Crystal; Symmetry; Case; experimental value; Method; Remark; Calculated band gap [eV]
ordered Cd2Ge0.5Si0.5O4; P2/m, no. 10; (010) plane strained biaxially by +2.4%, remaining dimensions unchanged; -; HSE06 hybrid DFT; -; 2.04
V6Ga2C; I4/mmm; +1.5% biaxial strain in the (100) plane; -; WC; -; 0.00
B3InN4; Amm2, no. 38; -0.75% (010) biaxial strain; -; HSE06 hybrid DFT; -; 1.90
Si2C3; Imma; on the lattice of Ge2C3; -; HSE06+D3(BJ); -; 0.00
Ti3Pt2NiGe3; P3m1; -; -; r2SCAN-L; -; 0.81
MgO7Si2Zr; C2, no. 5; -; -; evGW0@PBEsol; -; 7.47
PbSeSnTe; Pmm2, no. 25; +2.4% (001) biaxial strain; -; r2SCAN meta-GGA; doubtful: the gap is so narrow that the bands may be crossed or inverted; 0.09
LiTiPtGa; P4/nmm; -; -; PBEsol+DMFT; -; 0.00
C19H14F6N2; P-1; -; -; HSE06+D3; -; 2.69
Br6Ca2KTl; R3, no. 146; at the lattice parameters of KTlPb2Br6; -; HSE06 hybrid DFT; -; 5.24
Al2HfMgO6; R3, no. 146; -; -; HSE06 hybrid DFT; -; 7.08
Ge6SSe2Te3; C2/m, no. 12; -; -; r2SCAN meta-GGA; -; 0.28
As4IrRh3Ti4; P-43m, no. 215; at the lattice parameters of Hf4IrRh3As4; -; vdW-DF-cx; -; 0.83
AuGa12PtSr2; I4/mmm, no. 139; +2% (100) biaxial strain; -; r2SCAN meta-GGA; -; 0.00
Xe; P63/mmc; -; Xe (solid): band gap 9.3 eV (direct); DFT-LDA; -; 5.84
Cu2AlGaO4; P-6m2; -; CuAl0.5Ga0.5O2 (alloy, R-3m): band gap 2.84 eV (optical absorption); DD-r2SCANH; -; 3.24
InLaSbSe4Tl; P2/m, no. 10; -; -; r2SCAN0; -; 1.17
Co4Nb8Sb3Sn; Cm, no. 8; (100) plane strained biaxially by -3.6%, remaining dimensions unchanged; -; DFT (PBEsol); -; 0.00
FH3Si; P21/c, no. 14; [001]–[010] shear strain: +2.25%; -; rVV10; doubtful: the differences between the cells may be largely numerical noise or rounding; 5.81
Fe2PdPtTe8; C2/m, no. 12; +2% (001) biaxial strain; -; PBEsol+DMFT; -; 0.00
BiBr6Cs2K; Fm-3m, no. 225; -; -; HSE06 hybrid DFT; -; 4.31
CrSe4Te2W2; P3m1, no. 156; at 8 GPa; -; HSE06 hybrid DFT; -; 1.03
Ba2CdSb2; Cmc21, no. 36; -; -; WC; -; 0.55
Li2Al2SeS3; Fmm2; P1 order with 67% unlike pairs; -; SG4; -; 2.60